rhombohedral B4C [R-3m] was studied in rev-vdW-DF2, where its K_0 equals 228 GPa. Experimentally, it has a bulk modulus of 240 GPa (ceramic, 298 K, sample density 2514 kg/m3, ultrasonic).
tetragonal WSi2 [I4/mmm] was studied in PBE0, where its unit-cell edge length a equals 3.204 Å and its c-axis lattice parameter equals 7.798 Å. In the lab, WSi2 (I4/mmm) shows a = 3.212, c = 7.835 Å (MoSi2 type).
CsNbB2O6 [Pmn2_1, No. 31] was studied in revPBE, where its unit-cell edge length a equals 7.652 Å, its b equals 4.266 Å and its c-axis lattice parameter equals 9.922 Å. As measured, CsNbB2O6 (Pmn21) has a = 7.527, b = 3.988, c = 9.717 Å (diffraction, on the paper's own axes).
HgIn2Te4 [I-42m] was studied in r²SCAN0, where its average volume per atom equals 35.5 Å3/atom. When HgIn2Te4 (I-4) is measured, the volume is 33.81 Å³/atom (diffraction).